DFT results

formula  symmetry  case  experimental value  theory  average volume per atom [Å^3/atom]
ordered Zr$_{0.5}$Ti$_{0.5}$C  C2/m  -  -  PBEsol  11.4
RbLuSe$_{2}$  R-3m  -  volume = 29.06 Å³/atom (153 K, diffraction)  SevenNet-0+D3(BJ) (machine-learned potential)  28.8
La$_{2}$FeAlO$_{6}$  P4/mmm  -  -  PET-OMat-S (machine-learned potential)  11.3
ordered Co$_{2}$Ge$_{0.25}$Si$_{0.75}$  Pm  -  -  PET-OMat-S (machine-learned potential)  10.9
FeMo$_{2}$  P-3m1  P-3m1 ordering, 50% unlike pairs  -  EAM (force field)  14.4
Ba$_{2}$TiZrO$_{6}$  P4/mmm  under uniaxial strain of +2% in the [100] direction  -  PBEsol  13.7
Ni$_{5}$In$_{2}$As  Pbam  -  -  PBE  13.8
MgCdZnO$_{3}$  P3m1  ε$_{biax}$ = -2% in the (11-20) plane  -  PBEsol  10.5
Pt2Pd2GeSi  Pmmm  -  -  SevenNet-l3i5 (machine-learned potential)  16.4
CdZnSeTe  P3m1  under uniaxial strain of +1.6% in the [11-20] direction  -  PBE+D3  28.9
VNbO4  Cmmm  -  -  MACE-MPA-0 (machine-learned potential)  11.6
WC-type NbN  P-6m2  under 6 GPa pressure  NbN (P-6m2) at ambient pressure: volume = 10.44 Å³/atom (diffraction)  PBE  10.7
LuGaO$_{3}$  P6$_{3}$/mmc  ε$_{biax}$ = -0.5% in the (0001) plane  -  PBEsol+D3(BJ)  11.7
C5Si11  Pm  -  -  r2SCAN  14.3
Mn$_{6}$IrNiN$_{2}$  P4/mmm  -  -  LDA  9.8
Pb$_{4}$C$_{3}$Ge  P-4m2  under 6 GPa pressure  -  PBE  20.8